Calculated properties

At the mBJ level, Al2NP [Pmc21] (-1% biaxial strain in the (010) plane) shows a calculated smallest valence-to-conduction band gap at the same k-point of 1.518 eV.
At the r2SCAN+D3(BJ) level, monoclinic SSb<sub>3</sub>ScTe<sub>5</sub> [Pm] shows a calculated smallest valence-to-conduction band gap at the same k-point of 0.843 eV.
At the HISS level, monoclinic AgO<sub>3</sub>Ta [C2/m] (-0.8% biaxial strain in the (010) plane) shows a calculated smallest valence-to-conduction band gap at the same k-point of 4.032 eV.
According to LDA, tetragonal Ga<sub>2</sub>Se<sub>4</sub>Zn [P-42m] has a calculated smallest valence-to-conduction band gap at the same k-point of 1.159 eV. Measurements on Ga2Se4Zn (defective stannite, I-42m) find a band gap of 2.32 eV (single crystal, 298 K, optical absorption).